First-principles data

HSE06 predicts that Mg2TiGeO6 (space group R3) (on the lattice of Mg2SnGeO6) has a calculated direct band gap of 4.643 eV.
HSE06@PBE gives wurtzite AlSb ((10-10)-plane biaxial strain: +2%, cell clamped out of plane) a calculated direct band gap of 1.404 eV. In experiments on unstrained AlSb (zincblende, F-43m), the smallest direct gap is 2.3 eV (0 K, at zone centre).
PBE+D3 predicts that WZ InP has a calculated direct band gap of 0.710 eV. As measured, InP (P63mc) has a band gap of 1.42 eV (nanostructure, 300 K, photoluminescence).
PBE0@PBE predicts that ZrHf3O8 (space group Cmmm) (+5.4% shear strain between [001] and [100]) has a calculated direct band gap of 6.309 eV.
PBEsol+D3 predicts that GeSi₂N₄ (space group Imma) has a calculated direct band gap of 1.794 eV.
HSE06@PBE gives InGaS2 (space group R3m) a calculated direct band gap of 1.712 eV.
PBE0@PBE gives MgZnTe₂ (space group Cm) a calculated direct band gap of 3.109 eV.
PBEsol gives a sheet of SnHfS4 a calculated direct band gap of 0.975 eV.
GW (G₀W₀@PBEsol) gives AgPO₃ (space group R3m) a calculated direct band gap of 3.607 eV.
WC predicts that La2GeSiO7 (space group Cm) has a calculated direct band gap of 4.205 eV.
PBE gives LiSbOSe (space group R3m) (fixed LiSbOS cell) a calculated direct band gap of 1.845 eV.
HSE06 gives Cs₂ScInF₆ (space group Fm-3m) a calculated direct band gap of 5.405 eV.
HSE06@PBE gives Ga₅AlP₆ (space group P3m1) (+6.75% shear deformation between [0001] and [1-100]) a calculated direct band gap of 2.366 eV.
r²SCAN+D3(BJ) predicts that B₂NAs (space group Cmm2) (fixed B₂NP cell) (remark: doubtful: the gap is so narrow that the bands may be crossed or inverted) has a calculated direct band gap of 0.276 eV.
PBEsol predicts that LuScSi2O7 (space group C2) has a calculated direct band gap of 4.814 eV.
SCAN gives ScAl₂InO₆ (space group R3) (fixed ScInGa₂O₆ cell) a calculated direct band gap of 3.642 eV.
PBE0@PBE gives Al₂S₃ (space group Cc) (biaxially strained by -4.5% in the (001) plane) a calculated direct band gap of 4.576 eV. Measurements on unstrained Al2S3 (α, P61) find a band gap of 4.1 eV (300 K).
GFN1-xTB (tight binding) gives PbSi₇C₈ (space group P3m1) a calculated direct band gap of 2.296 eV.
HSE06@PBE predicts that ZrSe₂ (space group P4₂/nmc) has a calculated direct band gap of 1.498 eV. Measurements on ZrSe2 (P-3m1) find a smallest direct gap of 1.61 eV.
TPSS gives TiO2(B) (space group C2/m) (-3% uniaxial strain along [010]) a calculated direct band gap of 3.135 eV. When unstrained TiO2 (anatase, I41/amd) is measured, the smallest direct gap is 3.5 eV.
PBEsol gives AgAlMo₂O₈ (space group P2) a calculated direct band gap of 1.080 eV.
GLLB-SC gives NaC (space group I4₁/acd) a calculated direct band gap of 6.455 eV.
PBE0 predicts that Cd₂ZnTe₃ (space group I-4m2) (biaxially strained by -3% in the (001) plane) has a calculated direct band gap of 2.146 eV.
HSE06@PBE gives Mg₂CdSnO₄ (space group Pm) (2 GPa) a calculated direct band gap of 1.447 eV.
PBE+D3(BJ) predicts that WSSe (space group R3m) has a calculated direct band gap of 1.797 eV. As measured, WSSe (alloy, P63/mmc) has an optical gap of 1.77 eV (1 layer, micro-photoluminescence peak).
HSE06 gives WS₂ (space group P6₃/mmc) (biaxially strained by -2% in the (0001) plane) a calculated direct band gap of 2.752 eV. Experimentally, unstrained WS2 (P63/mmc) has a smallest direct gap of 1.97 eV (spectroscopic ellipsometry).
PBE+rVV10L gives marcasite-type RuTe2 (space group Pnnm) (+1.2% uniaxial strain along [100]) a calculated direct band gap of 1.009 eV.
HSE06 predicts that BaPbTi₂O₆ (space group Pmm2) ((100)-plane biaxial strain: +3%, cell clamped out of plane) has a calculated direct band gap of 4.046 eV.
HSE06 gives Mg3ZnSn2O8 (space group R-3m) a calculated direct band gap of 3.061 eV.
HSE06 gives WMoSe₄ (space group P-6m2) (biaxially strained by -1.2% in the (0001) plane) a calculated direct band gap of 2.029 eV. Experiment gives unstrained WMoSe4 (alloy, P63/mmc) a smallest direct gap of 1.56 eV (optical absorption at room temperature).
LDA predicts that an atomically thin sheet of Mo₂Te₃S (both in-plane lattice constants changed by +4.8%) has a calculated direct band gap of 0.873 eV.
WC gives ScCu2AlO4 (space group C2/m) a calculated direct band gap of 2.058 eV.